When the (110) surface of WSiO4 (space group I41md) (8.7 Å film) is calculated with r²SCAN, the E_vac − E_CBM is 4.26 eV.
We ran r²SCAN on PbSnGe2 (space group Pmm2, No. 25) and found that its mean density of states in a window of roughly ±0.4 eV centred on EF is 0.168 states/eV per atom.
When a (100) film of PbSnBa2O6 (~9 Å thick, outermost O replaced by Se) is calculated with HSEsol, the computed minimum direct band gap is 0.651 eV.
When AlIn2PAs2 (space group Imm2, No. 44) is calculated with GGA-PBEsol, the me* is 0.05 m_0.
We ran r²SCAN on Cu_{i}⁰ in Lu2Y2La2O9 (space group P3m1, No. 156) (pure-element reservoirs, 45-atom supercell) (remark: doubtful: it includes the strain energy of another functional's geometry) and found that its E_f is 3.96 eV.
We ran GGA-PBEsol on CrMgPBr (space group Pmm2, No. 25) and found that its mean density of states in a window of roughly ±0.4 eV centred on EF is 0.379 states/eV per atom, its degree of spin polarisation around EF is 99.00 % and its largest single-site spin moment (m_max) is 3.528 μ_B.
When the (010) surface of In4P2AsSb (space group Cm) (8.6 Å film) is calculated with GGA-PBEsol, the average nearest-neighbor distance ⟨dNN⟩ is 2.577 Å, the geometric slab thickness excluding atomic radii is 7.622 Å and the shortest interatomic distance is 2.523 Å.
When PbGeCSi (space group R3m, No. 160) is calculated with GGA-PBEsol, the ΔHf is 0.59 eV/atom.
When a neutral H interstitial in Sn9Si3O16 (space group C222) (28-atom cell, from the pure elements) is calculated with SevenNet-l3i5 (machine-learned potential), the E_f is 1.23 eV.
When the (001) face of NiCo (space group Fd-3m, No. 227) (5.2 Å slab) is calculated with GGA-PBEsol, the mean density of states in a window of roughly ±0.2 eV centred on EF is 1.440 states/eV per atom, the degree of spin polarisation around EF is -74.42 % and the largest single-site spin moment (m_max) is 1.913 μ_B.
When Cl_{Se} (next to 1 Cd and 3 Zn) in ZnCdSe2 (space group P3m1, No. 156) (5.56% Cl doping) is calculated with GGA-PBEsol, the unit-cell parameter a is 4.150 Å, the unit-cell parameter c is 6.822 Å, the average of the 4 shortest interatomic distances from the doping site is 2.680 Å and the relative change in volume per atom is 1.360 %.
When TaTlS3 (space group Pnma, No. 62) is calculated with LAK, the computed minimum direct band gap is 0.999 eV. In the lab, it shows a band gap of 0.78 eV (chain structure of edge-sharing double octahedra, powder, optical measurement).
When the (11-20) surface of ScAuGe (space group P63mc) (4.3 Å film) is calculated with GGA-PBEsol, the computed bandgap is 0.00 eV.
When V_{Ge}⁰ (4-fold site) in γ-germanium nitride (space group Fd-3m, No. 227) (28 atoms/cell) is calculated with GGA-PBEsol, the mean radial displacement of the defect's first coordination shell (positive outward) is 0.275 Å and the maximum change in position of a host atom is 0.284 Å.
We ran PET-MAD-S 1.6 (machine-learned potential) on NaAgAu2F8 (space group I422) and found that its ΔHf is -1.61 eV/atom.
We ran GGA-PBEsol on the (100) face of Mo2Nb (space group Fmmm, No. 69) (6.3 Å slab) and found that its computed bandgap is 0.00 eV.
When the (11-20) face of NaNCO (space group R3m, No. 160) (6.9 Å slab) is calculated with HSE06@PBE, the computed minimum direct band gap is 5.978 eV.
When Na4Ag4SeSTe2 (space group I4mm) is calculated with r²SCAN, the me* is 0.13 m_0.
When Sc3ThAs4 (space group Pm-3m, No. 221) is calculated with PET-MAD-S 1.6 (machine-learned potential), the ΔHf is -1.51 eV/atom.
We ran r²SCAN on the (110) face of SnPtCdLi (space group F-43m, No. 216) (6.9 Å slab) (remark: doubtful) and found that its mean density of states in a window of roughly ±0.2 eV centred on EF is 0.359 states/eV per atom.
When the (11-20) face of AlInCTe (space group R3m, No. 160) (5.3 Å slab) is calculated with GGA-PBEsol, the average nearest-neighbor distance ⟨dNN⟩ is 2.222 Å, the geometric slab thickness excluding atomic radii is 4.782 Å and the shortest interatomic distance is 1.924 Å.
When Cd2HgSeTe2 (space group Imm2) is calculated with GGA-PBE, the computed occupied-unoccupied gap is 0.000 eV.
When the (10-10) face of zinc oxide (8.5 Å slab) is calculated with vdW-DF-cx, the computed minimum direct band gap is 1.017 eV. Measurements on bulk ZnO (wurtzite, P63mc) find a band gap of 3.37 eV (bulk).
We ran HSE06@PBE on the (11-20) face of magnesium silicon nitride (space group P3m1, No. 156) (7.7 Å slab) and found that its E_vac − E_CBM is 2.64 eV.
We ran GGA-PBE on Ga_{Si} in FeB-type titanium monosilicide (substitution level 1/16) (remark: doubtful: it includes the strain energy of another functional's geometry) and found that its energy of substitution is 0.67 eV.
When the (11-20) face of RbCsI2 (space group R-3m, No. 166) (10.8 Å slab) is calculated with GGA-PBE, the valence band maximum below the vacuum level is 5.22 eV.
When Cu_{Fe} in C15 Fe2Zr (substitution level 1/16) is calculated with GGA-PBEsol, the unit-cell parameter a is 6.925 Å, the average of the 6 shortest interatomic distances from the doping site is 2.487 Å and the relative change in volume per atom is -0.202 %.
We ran GGA-PBE on the (010) face of RuTiO4 (space group Cmmm, No. 65) (6.7 Å slab) and found that its mean density of states in a window of roughly ±0.2 eV centred on EF is 0.480 states/eV per atom, its degree of spin polarisation around EF is -35.97 % and its largest single-site spin moment (m_max) is 0.880 μ_B.
When PdPtRb4C4 (space group P-3m1, No. 164) is calculated with GGA-PBEsol, the unit-cell parameter a is 5.339 Å, the unit-cell parameter c is 10.43 Å, the crystallographic density Dx is 4.457 g/cm³, the average nearest-neighbor distance ⟨dNN⟩ is 2.155 Å and the shortest interatomic distance is 1.274 Å.
When the (10-10) face of cesium cadmium bromide (space group P63/mmc, No. 194) (13.2 Å slab) is calculated with r²SCAN, the E_vac − E_CBM is 2.35 eV.
When Ga3Al2InN6 (space group Cm, No. 8) is calculated with GGA-PBE, the harmonic average of the effective mass of holes over crystal directions is 0.602 m_0 and the energy of mixing ΔE_mix (reference states: InGa5N6 and InAl5N6, both in space group Cm) is -2.007 meV per atom.
When the (010) surface of TiTaSiGe (space group Cm) (7.1 Å film) is calculated with PET-MAD-S 1.6 (machine-learned potential), the specific surface energy is 1.83 J/m2.